ordered W0.25Mo0.75Se0.5Te1.5 [Pm] was studied in rev-vdW-DF2, where its enthalpy of formation equals -0.3 eV atom⁻¹.
As measured, GaP (F-43m) has a surface energy of 2.6 J/m² (single crystal, (100) face, indentation bend fracture). Within MS2, the (10-10) surface plane of wurtzite gallium(III) phosphide (13.3 Å thick film) (remark: doubtful: it includes the strain energy of another functional's geometry) is found to have a surface formation energy of 0.8 J/m².
The (11-20) surface plane of ordered SnSe0.5Te0.5 [R-3m] (4.3 Å thick film) was studied in revTPSS (remark: doubtful: it includes the strain energy of another functional's geometry), where its surface formation energy equals 0.2 J/m².
In experiments on AgSbO3 (Fd-3m), the band gap is 2.3 eV (powder, spectroscopic ellipsometry). Within hybrid DFT (HSE06), AgSbO3 (silver metaantimonate) [Fd-3m] is found to have a calculated maximum bandgap in the neighbourhood of the Fermi energy of 2.053 eV and a calculated HOMO-LUMO energy gap ΔE_HL of 2.053 eV.